First-principles data

Task: estimate the r²SCAN result for Rb2Cu2TiS4 [P42/mcm, no. 132] (+1% biaxial strain in the (001) plane).
Answer: volume per atom 23.4 Å³/atom
Measurements on unstrained Rb2Cu2TiS4 (P42/mcm) find a volume of 22.95 Å³/atom (153 K, diffraction).

Q: What does Stillinger-Weber (force field) give for Hg5ZnSe5Te [Pmm2, no. 25]?
A: The volume per atom is 28.1 Å³/atom.

Task: estimate the MACE-MPA-0 (machine-learned potential) result for BiSeO [I4/mmm, no. 139].
Answer: volume per atom 21.2 Å³/atom

Task: estimate the r2SCANh result for SiSn [P3m1, no. 156].
Answer: calculated direct band gap 0.945 eV

Q: What does HSE06@PBE give for RbCdCO3F [P-6m2, no. 187]?
A: The calculated direct band gap is 3.512 eV.
In experiments on RbCdCO3F (P-6m2), the optical gap is 5.05 eV (powder, diffuse reflectance).

Q: What does HSE12 give for C4H16B5NO11 [P1, no. 1] (+1.5% biaxial strain in the (001) plane, other dimensions held)?
A: The CBM effective mass is 0.73 m_0.

Task: estimate the GLLB-SC result for MgPb4SSe4 [I4/m, no. 87] (-0.5% biaxial strain in the (001) plane).
Answer: CBM effective mass 0.23 m_0

Task: estimate the GGA-PBEsol result for B2 RhFe [Pm-3m] (on the lattice of RhGa).
Answer: density of states within about 0.2 eV of the Fermi energy 1.082 states/eV per atom, mean carrier speed at the Fermi energy 2.910 10⁵ m/s, spin polarisation in the vicinity of the Fermi level -80.25 %, Hill-averaged shear modulus GH 76.99 GPa, Hill Young's modulus EH 203.8 GPa and elastic stiffness constant C11 252.9 GPa
In the lab, unstrained RhFe (Pm-3m) shows a Young's modulus of 170 GPa (measured Young's modulus).

Q: What does PET-MAD-S 1.6 (machine-learned potential) give for Ag9Li [Pmmm, no. 47]?
A: The Hill-averaged shear modulus GH is 29.22 GPa, the Hill Young's modulus EH is 77.89 GPa, the Poisson's ratio νH in the Hill approximation is 0.333, the longitudinal wave velocity of the polycrystalline aggregate is 3.516 km/s, the isotropic aggregate VS is 1.760 km/s and the θD from elastic constants is 227.7 K.

Q: What does HSE give for WSnTe4 [Cm, no. 8]?
A: The density of states within about 0.2 eV of the Fermi energy is 0.409 states/eV per atom.

Q: What does HSE give for FePb4 [P4/mcc] (on the lattice of FeSn4) (remark: doubtful)?
A: The compression modulus is 107 GPa.

Q: What does AM05 give for LiZn2ScO4 [Ama2, no. 40]?
A: The CBM effective mass is 0.43 m_0.

Task: estimate the r²SCAN result for Rh4CuAl5 [P4/mmm, no. 123] (-1.2% biaxial strain in the (001) plane).
Answer: perpendicular strain ε⊥ along the (001) normal 1.128 %

Task: estimate the GGA-PBEsol result for FrMnBi [P4/nmm, no. 129].
Answer: lowest zone-centre optic mode frequency (negative when imaginary) 33.16 cm^-1

Q: What does PET-OMat-S (machine-learned potential) give for FePt2Ga [P4/mmm, no. 123]?
A: The compression modulus is 137 GPa.

Q: What does rSCAN give for B2 burnt lime (at 6 GPa)?
A: The hole eff. mass (directional harmonic avg.) is 0.723 m_0.